DFT results

chalcopyrite zinc tin diphosphide [I4̄2d] by DFT-PBEsol (remark: doubtful) => one-third of the trace of the high-frequency dielectric tensor 12.48, directionally averaged long-wavelength refractive index 3.533 [lab value: electronic permittivity = 8.08 (chalcopyrite, 300 K)]
GeSi₂N₄ [Pm], pressure: 6 GPa by HSE06@PBE => computed min. direct gap 5.650 eV
Ho5NiAg3 [P63/mcm] by DFT-PBE => cell volume per atom 24.3 A^3/atom
VTa₂N₃ [P6̄m2] by SevenNet-0 (machine-learned potential) => cell volume per atom 10.5 A^3/atom
ZrW₂VSi₄ [Pmm2], pressure: 4 GPa by DFT-PBE => density of electronic states g(E) within roughly 0.2 eV on either side of the Fermi level 0.521 states/eV per atom
InAl3N4 [Pm], on the lattice of GaAl3N4 by DFT-PBE => conduction-band effective mass 0.28 m_0
VCo2Pb [Fm-3m] by DFT (LDA) => density of electronic states g(E) within roughly 0.2 eV on either side of the Fermi level 1.429 states/eV per atom, mean Fermi speed 1.308 10⁵ m/s, electron spin polarization in an energy window around EF 27.18 %, largest local magnetic moment (spin contribution) 0.896 μB
GaAlB3N5 [R3m], +1.5% biaxial strain in the (11-20) plane, other dimensions held by DFT-PBEsol (remark: doubtful) => conduction-band effective mass 0.45 m_0
LiS₂O₂Cl [Imm2] by PBE+D3(BJ) => mh* (harmonic average over directions) 1.538 m_0
LaAgOS (lanthanum silver oxysulfide) [P3m1] by SevenNet-l3i5+D3(BJ) (machine-learned potential) => formation enthalpy -1.79 eV per atom
Zr10Al3As3 [P-62m] by SevenNet-0 (machine-learned potential) => bulk modulus K 104 GPa
ordered GaAs₀.₅Sb₀.₅ [P3m1] by DFT-r2SCAN => G_VRH 37.56 GPa, Hill Young's modulus EH 93.08 GPa, stiffness matrix element C11 113.5 GPa, stiffness matrix element C12 37.44 GPa, stiffness matrix element C13 24.50 GPa, stiffness matrix element C33 135.5 GPa
TiSn₂S₃Se₃ [P3m1], uniaxial strain ∥ [11̄00]: -2.4%, transverse dimensions constant by SevenNet-l3i5+D3(BJ) (machine-learned potential) => energy relative to the unstrained structure 4.677 meV atom⁻¹, longitudinal stress in uniaxial tension (+) or compression (−) -2.832 GPa
FeNiTi₂O₆ [R3], biaxial ε∥ = -2%, (0001) plane by SevenNet-0 (machine-learned potential) => energy relative to the unstrained structure 6.709 meV atom⁻¹, mean in-plane stress σ∥ (positive = tensile) -5.100 GPa
Sr₄MgTi₃O₁₀ [I4̄m2] by DFT-PBEsol => cell volume per atom 13.0 A^3/atom
BiO₂ (bismuth tetroxide) [P4₂/mnm], under uniaxial strain of +2.4% in the [001] direction by DFT-r2SCAN => cell volume per atom 15.5 A^3/atom [lab value: unstrained BiO2 (P21/m): volume = 23.80 Å³/atom (298 K, diffraction)]